Simulation summary

With DFT (r2SCAN), we obtain for Mg$_2$MoN$_3$ (Cmcm, No. 63) an atomic volume of 12 A^3/atom.
With r²SCAN+D4, we obtain for SiAsH$_5$ (Cmc2$_1$, No. 36) an atomic volume of 15 A^3/atom.
With HSEsol, we obtain for ordered AlAs$_{0.25}$P$_{0.75}$ (I$\bar{4}$2m, No. 121) an atomic volume of 21 A^3/atom.
Calculations on TaV$_2$Si (Ama2, No. 40) with DFT (r2SCAN) yield an atomic volume of 14 A^3/atom.
Calculations on Rb2CuTi2F12 (C2/m) with r²SCAN+U yield an atomic volume of 16 A^3/atom.
With DFT (r2SCAN), we obtain for Ba2Fe2O5 (C2/c) an atomic volume of 16 A^3/atom.
Calculations on NiPd$_2$Te$_2$ (P$\bar{4}$m2, No. 115) with DFT (r2SCAN) yield an atomic volume of 19 A^3/atom.
With DFT (r2SCAN), we obtain for CsLaNb2O7 (P4/mmm) an atomic volume of 16 A^3/atom. Experimentally, CsLaNb2O7 (P4/mmm) has a volume of 15.49 Å³/atom (296 K, diffraction).
With DFT (r2SCAN), we obtain for KV$_2$O$_5$ (Cc, No. 9) an atomic volume of 16 A^3/atom.
With r²SCAN+rVV10, we obtain for TlSb (Pm$\bar{3}$m, No. 221) an atomic volume of 28 A^3/atom. When it is measured, the volume is 28.76 Å³/atom (diffraction).
Calculations on TlFeF$_4$ (Ama2, No. 40) with DFT-PBE yield an atomic volume of 26 A^3/atom.
Calculations on Rb5AuBi2 (C2/m) with r²SCAN+rVV10 yield an atomic volume of 45 A^3/atom.
With DFT (r2SCAN), we obtain for CsKP$_4$O$_{11}$ (C2, No. 5) an atomic volume of 20 A^3/atom.
Calculations on HAsO$_3$ (P$\bar{1}$, No. 2) with r²SCAN+rVV10 yield an atomic volume of 9 A^3/atom.
Calculations on GdIr$_6$SnB$_2$ (P4/mmm, No. 123) with DFT-PBE yield an atomic volume of 15 A^3/atom.
Calculations on Li3MgBi2 (I-42d) with DFT (r2SCAN) yield an atomic volume of 24 A^3/atom.